Simulation summary

At the DFT (r2SCAN) level, tetragonal Al$_3$IrPt$_2$ (space group #123) shows a volume of 14.1 Å³ per atom.
According to DFT (r2SCAN), tetragonal BaGa$_3$Ge (space group #107) has a volume of 22.7 Å³ per atom.
According to DFT (r2SCAN), hexagonal BaCu$_4$Ga$_6$ (space group #187) has a volume of 16.8 Å³ per atom.
At the r²SCAN+U+rVV10 level, FeIn2Cl8 (space group C2/m) shows a volume of 29.1 Å³ per atom.
At the DFT (r2SCAN) level, Pd3Zn (space group Pm-3m) shows a volume of 14.5 Å³ per atom.
At the DFT (r2SCAN) level, orthorhombic AgBi$_3$O$_6$ (space group #36) shows a volume of 14.9 Å³ per atom.
According to r²SCAN+rVV10, monoclinic PuSe$_4$ThTl$_2$ (space group #10) has a volume of 30.4 Å³ per atom.
At the DFT (r2SCAN) level, tetragonal BaGa$_4$Pd$_4$ (space group #87) shows a volume of 19.6 Å³ per atom.
According to DFT (r2SCAN), monoclinic CdNa$_2$O$_6$Pd$_2$ (space group #12) has a volume of 12.5 Å³ per atom.
According to r²SCAN+rVV10, monoclinic As$_3$La$_6$P$_2$Te (space group #12) has a volume of 29.5 Å³ per atom.
According to DFT (r2SCAN), tetragonal FePt$_6$V (space group #123) has a volume of 14.7 Å³ per atom.
According to DFT (r2SCAN), Nb2CoZn3 (space group P63/mmc) has a volume of 14.3 Å³ per atom.
According to r²SCAN+rVV10, cubic BiCs$_3$Se$_3$ (space group #198) has a volume of 41.8 Å³ per atom.
At the DFT (r2SCAN) level, Sr2Au3Al (space group Fmmm) shows a volume of 25.7 Å³ per atom.
At the DFT (r2SCAN) level, MgPd5S (space group P4/mmm) shows a volume of 15.2 Å³ per atom.
According to r²SCAN+rVV10, triclinic C$_{14}$H$_{14}$N$_2$NiO$_5$S$_2$ (space group #2) has a volume of 10.0 Å³ per atom.
According to r²SCAN+rVV10, monoclinic Cu$_2$KP$_2$S$_6$ (space group #12) has a volume of 23.6 Å³ per atom.
According to DFT (r2SCAN), tetragonal Ni$_2$PtSi (space group #123) has a volume of 11.8 Å³ per atom.
At the DFT (r2SCAN) level, monoclinic Ni$_8$Pt$_2$Sb (space group #12) shows a volume of 12.2 Å³ per atom.
At the r²SCAN+rVV10 level, B1 BrK shows a volume of 35.0 Å³ per atom. In experiments on it, the volume is 35.94 Å³/atom (diffraction).
According to r²SCAN+rVV10, tetragonal Bi$_2$Ca$_4$S (space group #142) has a volume of 31.5 Å³ per atom.
According to DFT (r2SCAN), Ca2CoPt3Si4 (space group P-4m2) has a volume of 16.9 Å³ per atom.
At the DFT (r2SCAN) level, orthorhombic C$_3$Hf$_2$Nb (space group #62) shows a volume of 12.0 Å³ per atom.
At the DFT (r2SCAN) level, tetragonal CoGeZr$_4$ (space group #124) shows a volume of 19.3 Å³ per atom.